Sc2GeO5 (C2/c): calculated and measured properties

Volume
- calculated, r2SCAN+rVV10: 12.6 Å³/atom
- calculated, hybrid DFT (HSE06): 12.66 Å³/atom
- calculated, PET-OMat-S (machine-learned potential): 13.06 Å³/atom
- calculated, DFT-PBEsol: 12.59 Å³/atom
- calculated, DFT (r2SCAN): 12.69 Å³/atom
- calculated, SG4: 12.64 Å³/atom
- calculated, MACE-MPA-0 (machine-learned potential): 13.03 Å³/atom
- calculated, rigid-ion Morse (force field): 12.68 Å³/atom
- experiment: 12.69 Å³/atom (diffraction)